Calculated properties

[Boltzmann equation in r²SCAN+U, with Ni's mass set to 24.3] Mg₁₁NiO₁₂ (space group P4/mmm), temperature: 300, grain: 20, mass of: Ni, mass: 24.3 (remark: without scattering by spins): κ_lat,b(300 K) from r²SCAN+U BTE calculations with the mass of one atomic species changed = 45.19 W m-1 K-1, c-axis lattice thermal conductivity at 300 K from the Boltzmann transport equation in r2SCAN+U with the atomic mass of one element modified = 48.61 W m-1 K-1, directionally averaged κL (300 K, 20 nm grains, r²SCAN+U phonon BTE, one element's mass modified) = 17.11 W m-1 K-1
[r²SCAN] ScZr3N4 (space group Pm-3m): shear modulus G = 172 GPa, E = 420 GPa
[Boltzmann equation in r²SCAN, with Ta's mass set to 92.9] CeHfO₆Ta (space group P312), temperature: 300, mass of: Ta, mass: 92.9 (remark: without scattering by spins): average lattice thermal conductivity at 300 K (BTE, r2SCAN) with the atomic mass of one element changed = 5.22 W m-1 K-1, largest eigenvalue of κ_lat (r2SCAN, phonon BTE, T = 300 K, one element's mass altered) = 5.66 W m-1 K-1, minimum over directions of the lattice thermal conductivity κl at 300 K from r2SCAN Boltzmann transport with mass substitution on one element = 4.34 W m-1 K-1, r2SCAN-BTE phonon thermal conductivity anisotropy factor (highest/lowest direction) at 300 K after changing the atomic mass of one element = 1.31, orientationally averaged lattice thermal conductivity κl at 300 K with monoisotopic elements and mass substitution on one species (Peierls–Boltzmann equation, r2SCAN) = 5.23 W m-1 K-1, a-axis lattice thermal conductivity κ_lat at 300 K with mass substitution on one element (r2SCAN, phonon BTE) = 5.66 W m-1 K-1
[r²SCAN+U] RbKNi4Co2O12 (space group C2/m): enthalpy of formation = -1.16 eV per atom
[HSE] AsBrI₆Mg₂ (space group P-1): enthalpy of formation = -0.85 eV per atom
[r²SCAN] (110)-oriented CoGeMn surface (space group Ima2): vacuum work function = 4.24 eV
[r²SCAN] AuInTi₆ (space group Pm-3): shear modulus G = 72 GPa, E = 181 GPa
[r²SCANh] As₆H₄Si₂Zn₃ (space group I-42d): electronic part of the relative permittivity (εel) = 7.92, lowest optical phonon frequency at Γ = 41 cm-1, highest phonon frequency at Γ with the non-analytical term correction = 2265 cm-1
[r²SCAN] CdZn3Te4 (space group P-43m), (310) surface (remark: perhaps lowered by a distortion): E_surf = 0.39 J/m^2
[r²SCAN+U] Cs4RbTl3Ni8Cr12O48 (space group R3), temperature: 300: four-phonon contribution to the total scattering rate of heat-carrying phonons at 300 K (BTE, r2SCAN+U) = 27.9 %, r2SCAN+U BTE phonon MFP at 50% thermal conductivity accumulation at 300 K = 2.5 nm
[r²SCAN] Li₂O₂ (space group P-62m): mean atomic volume = 8.0 A^3/atom [experiment: Li2O2 (P63/mmc): volume = 8.37 Å³/atom (diffraction)]
[r²SCAN+U+rVV10] Cl₁₄Co₇O₁₂Si₆ (space group P-3): density ρ = 3.02 g/cm^3
[Boltzmann equation in r²SCAN] AgB₂Ba₂LiS₆ (space group P2₁/c), temperature: 300: average lattice thermal conductivity at 300 K from the Boltzmann transport equation with r2SCAN = 0.35 W m-1 K-1, minimum principal component of κph(300 K) from the BTE at the r²SCAN level = 0.28 W m-1 K-1, ratio of κL in the most conductive direction to that in the least conductive at 300 K (Boltzmann transport, r²SCAN) = 1.37, mean phonon Γ/ω (r2SCAN, 300 K) = 7.6 %, r2SCAN coherence fraction κC/(κP + κC) at 300 K = 58 %
[r²SCAN+U] ZnNi(BO3)2 (space group R-3): enthalpy of formation = -1.84 eV per atom
[r²SCAN] (0001)-oriented CaInSi surface (space group P3m1): E_surf = 0.65 J/m^2
[HSE] LiTaO3 (space group R-3c): calculated energy band gap = 4.84 eV [experiment: LiTaO3 (R3c): band gap = 4.64 eV (optical absorption edge)]
[r²SCAN] MgB2C2 (space group Pbcn): net magnetization = 0.00 μB/atom
[PBEsol with the coupling to phonons] Te₃Y (space group Cmcm): Sommerfeld coefficient = 2.68 mJ/(mol K²)
[r²SCAN+rVV10] CaIn₂Se₄ (space group Cccm): density ρ = 5.08 g/cm^3, energy above the convex hull of competing phases = 24 meV atom⁻¹, cohesive energy = 3.74 eV per atom
[r²SCAN+rVV10, from the optical spectrum] Na2SnBi3 (space group Pmn21): free-carrier plasma frequency ωp = 3.26 eV
[the Bethe-Salpeter equation for an X-ray absorption spectrum (on r²SCAN's bands)] α-F₃N (space group Pnma): BSE-calculated cross-section σ at the first peak of the fluorine K-edge NEXAFS spectrum = 4.80 Mb
[Meep, on r²SCAN with the gap of HSE06] Rh₄SbSc₃Te₃Zr (space group P-42m): wire-grid polarizer extinction ratio at 365 nm = 47.6 dB, TM transmittance of the wire-grid polarizer at 365 nm = 60 %
[HSE] HfO₉Ta₂Zr (space group Pm): mean atomic volume = 14.0 A^3/atom
[GGA-PBEsol] BSc₂Se (space group P6₃/mmc): density ρ = 4.38 g/cm^3, energy above the convex hull of competing phases = 263 meV atom⁻¹, DOS at EF = 0.53 per eV per atom
[TASK] AgBrF₃HSr₃ (space group Imm2): calculated TASK band gap indirectness (E_dir − Eg) = 0.35 eV
[r²SCAN+rVV10] (11-1)-oriented AsBa₂H₂PSr₂ surface (space group P2₁): E_surf = 0.65 J/m^2
[r²SCAN] IrRh₅RuV (space group Immm): calculated energy band gap = 0.00 eV
[DD-r²SCANH with spin-orbit coupling] Nb₂O₆Pb (space group P-3): calculated energy band gap = 4.24 eV
[r²SCAN] CoZn3 (space group R3): shear modulus G = 43 GPa, E = 115 GPa
[HSE] Br₂Pd (space group Pnnm): calculated energy band gap = 1.92 eV
[an optimally tuned hybrid with spin-orbit coupling] GaO₆Sc₃ (space group R-3): calculated energy band gap = 6.97 eV
[r²SCAN+rVV10] As₄CdHg (space group Pc): incompressibility = 52 GPa